Simulation summary

Bi2In3S7 [Cmc21] | r2SCAN+rVV10 | total magnetic moment per atom: 0.00 μB per atom
Bi2Ge2O7 [I-42d] | G₀W₀@r2SCAN (with r2SCAN's spin-orbit coupling added) | computed smallest direct gap from G0W0 with spin-orbit coupling: 4.19 eV | computed ΔE_g (direct minus fundamental, SOC-corrected G0W0): 0.54 eV
ordered Mg0.8Cd0.2Te [I-4, tetragonal] | HSE06 | computed band-gap energy: 2.95 eV
Mg12Be12Al3Si22P47 [P1, triclinic] | LAK | computed band-gap energy: 0.76 eV
Eu4ZrN4(11-1) surface [C2/c, monoclinic] | r²SCAN | vacuum work function: 2.41 eV
Sr2Si5N8 [Pmn21] | HSE06 | computed band-gap energy: 4.46 eV [lab value: optical gap = 4.4 eV (approximate, reflection spectrum)]
Ti3Ge2N2 [P-3m1] | r²SCAN | volume per atom: 12.6 Å³/atom
Hf2N2Po [Immm, orthorhombic] | r²SCAN | volume per atom: 19.8 Å³/atom
SnNb2O7 [C2/c, monoclinic] | HSE06 | computed minimum vertical gap between the valence and conduction bands: 4.56 eV
In2Ta3S6(0001) surface [P-62m, hexagonal] | r²SCAN | vacuum work function: 4.01 eV
Cu24AsSe9S2(001) surface [P1, triclinic] | RPBE (remark: relaxed again to a volume 9% larger than its try's) | hydrogen adsorption energy calculated with the RPBE functional: 0.60 eV | ΔE_CO* (RPBE): -0.35 eV | RPBE adsorption energy of H relative to that of CO: 0.95 eV
Ca18Mg5PtO24(012) surface [P-1, triclinic] | r²SCAN | surface energy per unit area: 0.77 J m⁻²
Sc4Ir3Hg3 [P4/mmm, tetragonal] | r²SCAN | volume per atom: 18.9 Å³/atom
SrTa19Ru10 [P4/mmm, tetragonal] | r²SCAN | ΔE_f: -0.29 eV per atom
orthorhombic zinc silicon nitride, start: r²SCAN | G₀W₀@r2SCAN | lowest direct QP gap from one-shot GW starting from r2SCAN: 5.59 eV | difference between the direct and fundamental band gaps (G0W0 from r2SCAN): 0.31 eV
Hf3TiWC4(20-3) surface [Cm, monoclinic] | r²SCAN | surface energy per unit area: 1.95 J m⁻²
Sr24W8PN31 [Cm, monoclinic] | r2SCANh | total magnetic moment per atom: 0.00 μB per atom
ThFeB4 [Pbam, orthorhombic] | r²SCAN | largest atom-resolved magnetic moment: 2.18 μ_B | J_s: 0.36 T | magnitude of the spin polarisation of the Fermi-level density of states: 57 % | magnetic energy difference ΔE = E_other − E_FM (lowest-energy other order): 24 meV per magnetic atom
La7BiO12 [P3m1, trigonal] | HSE06 | computed band-gap energy: 4.29 eV
AlGe3V8O16 [P-4m2, tetragonal] | r²SCAN | ΔE_f: -2.31 eV per atom
GdTa7O19 [P-6c2, hexagonal] | HSE06 | computed band-gap energy: 4.80 eV
MgGa2Se4 [Pbam] | r2SCAN+rVV10 | computed band-gap energy: 1.79 eV [lab value: MgGa2Se4 (defect chalcopyrite-like, tetragonal, I-4): band gap = 2.96 eV (powder, 300 K, UV-Vis-NIR diffuse reflectance)]
KBiTeO6 [P312] | HSE06 | computed minimum vertical gap between the valence and conduction bands: 3.18 eV | bandgap calculated with spin–orbit coupling (SOC): 3.11 eV
CsNi9In2Sn5 [P-6m2] | r2SCAN+rVV10 | ρ_calc: 7.54 g/cm3 | signed distance to the hull of all other phases (positive above): 78 meV/atom | energy of cohesion: 4.15 eV per atom | DOS(E_F): 0.73 per eV per atom